At the DFT-r2SCAN level, Ag shows an isotropic Young's modulus of 80.2 GPa, an isotropic Poisson's ratio of 0.371, an elastic constant C12 of 93.1 GPa and an elastic constant C13 of 93.1 GPa. When it is measured, the Young's modulus is 75 GPa (293 K), the Poisson's ratio is 0.37 (polycrystal, 295 K) and the C12 is 93.4 GPa (fcc, 298 K).